First-principles data

Task: estimate the PBEsol result for CaC2-type barium peroxide (2.5 GPa).
Answer: effective mass of electrons 0.55 mₑ

Task: estimate the GW (G0W0 from PBEsol) result for cubic potassium bismuthide (1.5 GPa).
Answer: theoretical direct band gap 1.048 eV

Task: estimate the PBEsol result for SrCaCd4P4 [C2/m].
Answer: bulk elastic modulus 62 GPa

Task: estimate the PBE result for cubic NaO4Cl.
Answer: volume per atom 17.1 Å^3/atom
When NaO4Cl (F-43m) is measured, the volume is 15.88 Å³/atom (diffraction).

Q: What does MACE-MPA-0 (machine-learned potential) give for TaMo2N3 [P-62m]?
A: The stiffness matrix element C44 is 147.3 GPa, the VRH Poisson's ratio is 0.316, the aggregate compressional wave velocity V_P is 7.529 km/s, the polycrystalline transverse sound velocity is 3.909 km/s and the Debye temperature from elastic constants is 598.6 K.

Task: estimate the PBEsol result for YSc3Ni4Bi4 [P-43m].
Answer: Hill-averaged shear modulus G_H 58.22 GPa, Hill-averaged Young's modulus 145.6 GPa, highest Gamma-point phonon wavenumber of the calculated cell 221.8 1/cm, ΔE_mix vs. F-43m YNiBi and F-43m ScNiBi 11.12 meV atom⁻¹, VRH Poisson's ratio 0.251 and aggregate compressional wave velocity V_P 4.434 km/s

Task: estimate the PET-OMAD-S (machine-learned potential) result for rock salt silicon carbide.
Answer: energy relative to zinc blende 659.7 meV atom⁻¹

Task: estimate the PBEsol result for L12 YIn3 (-4.5% biaxial (001) strain at constant perpendicular cell length).
Answer: ρ(300 K) 9.4 μΩ·cm
In the lab, unstrained YIn3 (Pm-3m) shows a resistivity of 8 μΩ cm (single crystal, 295 K, four-wire resistance).

Q: What does PBEsol give for ordered In0.5Al0.5P [P3m1] (-4.5% (0001) biaxial strain)?
A: The stiffness matrix element C13 is 57.68 GPa, the stiffness matrix element C33 is 189.3 GPa, the stiffness matrix element C44 is 26.46 GPa, the total energy per atom referenced to zero strain is 49.88 meV atom⁻¹, the mean in-plane stress (negative in compression) is -8.147 GPa and the VRH Poisson's ratio is 0.333.

Q: What does revPBE give for AlB2-type TaB2 [P6/mmm]?
A: The density of electronic states g(E) within roughly 0.4 eV on either side of the Fermi level is 0.321 states/eV per atom.

Task: estimate the PET-OMAD-S (machine-learned potential) result for WSiC2 [P-4m2] (remark: doubtful: the cell is unstable against strain in DFT).
Answer: Hill-averaged shear modulus G_H 41.91 GPa, Hill-averaged Young's modulus 118.6 GPa, stiffness matrix element C11 345.9 GPa, stiffness matrix element C12 126.6 GPa, stiffness matrix element C13 201.0 GPa and stiffness matrix element C33 370.4 GPa

Task: estimate the PBE+D3 result for infinite-layer CaCuO2 (10 GPa).
Answer: theoretical band gap E_g 0.00 eV
In the lab, CaCuO2 (P4/mmm) at ambient pressure shows a band gap of 1.5 eV.

Q: What does PBEsol give for rock salt strontium telluride [Fm-3m] (0.5 GPa)?
A: The volume per atom is 35.5 Å^3/atom.

Task: estimate the PBEsol result for rock-salt SrS [Fm-3m] (at 1 GPa).
Answer: unit cell dimension a 5.941 angstrom, density 3.792 g/cm^3, avg. NN distance r_NN 2.970 angstrom, shortest Sr nearest-neighbour distance 2.970 angstrom, longest Sr–X distance (X = first-shell neighbor) 2.970 angstrom and volumetric strain -1.791 %
When SrS (Fm-3m) at ambient pressure is measured, a = 6.02 Å (298 K) and the density is 3.643 g/cm³.

Task: estimate the PBE result for ScInN2 [R-3m].
Answer: m_h* (harmonic average over directions) 0.411 mₑ

Q: What does PET-OMat-S (machine-learned potential) give for HfNiGe [F-43m] (-3.6% (001) biaxial strain)?
A: The average lattice thermal conductivity at 300 K is 18.23 W/mK, the 300 K lattice thermal conductivity (LTC) transverse to the c axis is 19.28 W/mK, the lattice contribution to the c-axis thermal conductivity at 300 K is 16.12 W/mK and the directionally averaged lattice thermal conductivity at 300 K without isotope scattering is 18.97 W/mK.